Computed values

Mg₂ZnGe₂O₇ in P4̄2₁m
functional: rigid-ion Morse (force field)
volume: 14.8 Å³/atom

Zr₄Ir₄FeCoNi₂Al₄ in I4̄2m, (001) in-plane biaxial strain of +4.5%
functional: PBEsol
volume: 15.3 Å³/atom

SrPbGe₂O₆ in Fm3̄m, ε_[111] = -1.5%, uniaxial
functional: LDA
volume: 10.9 Å³/atom

C6H9FO4 in P212121, at 2 GPa
functional: rVV10
remark: doubtful: the cell isn't fully relaxed
volume: 7.9 Å³/atom
experimental value: C6H9FO4 (P212121) at ambient pressure: volume = 8.98 Å³/atom (150 K, diffraction)

ZrPtSe₂Te₂ in P3̄m1
functional: r2SCAN+rVV10
volume: 25.4 Å³/atom

SnHg₂STe₂ in P3m1
functional: vdW-DF-cx
volume: 32.0 Å³/atom

WSe2 in R-3m
functional: rev-vdW-DF2
volume: 20.2 Å³/atom
experimental value: WSe2 (P63/mmc): volume = 20.15 Å³/atom (diffraction)

Y₂Ni₄AlGe₃ in P4̄m2, ε_[100] = +1.5%, uniaxial
functional: r2SCAN
volume: 15.8 Å³/atom